Calculated properties

Sn3TiS2Se3 [P3m1] by DFT-HSE06 → theoretical energy gap 0.00 eV
Rb₂Li₂ZnCdSe₄ [C222], same cell size and shape as Rb₂Li₂MgZnSe₄ by evGW0@PBEsol → theoretical energy gap 3.09 eV
PtTeO4 [I-4] by B1WC → theoretical energy gap 1.44 eV
AlSiS [R-3m] by HSE06+D3(BJ) → theoretical energy gap 1.54 eV
8H-SiC, under uniaxial strain of -1.5% in the [1-100] direction by DFT-r2SCAN → theoretical energy gap 1.93 eV [experimental value: unstrained SiC (8-layer polytype, P63mc): band gap 2.8 eV (optical)]
GeSbSe₃ [R-3] by HISS+SOC → theoretical energy gap 0.40 eV
B₄AsSb₃ [I-42m] by PBEsol+D3(BJ) → theoretical energy gap 0.73 eV
Cd₃Hg₂Se₃Te₂ [Cm] by DFT (LDA) → theoretical energy gap 0.00 eV
In₂S₃ [C2/m] by RS-DDH → theoretical energy gap 1.87 eV [experimental value: In2S3 (β, I41/amd): band gap 2.1 eV (indirect)]
ZnGa₂SiAsP₃ [Cm] by DFT-HSE06 → theoretical energy gap 2.07 eV
GaAl₂N₃ [I-4m2], under an applied pressure of 1.5 GPa by RS-DDH → theoretical energy gap 4.90 eV [experimental value: GaAl2N3 (alloy, P63mc): band gap 4.87 eV (film, optical transmittance and reflectance)]
Pt₄S₂Se₅Te [P3m1], +1.5% (0001) biaxial strain, out-of-plane dimension fixed by sX-LDA → theoretical energy gap 0.00 eV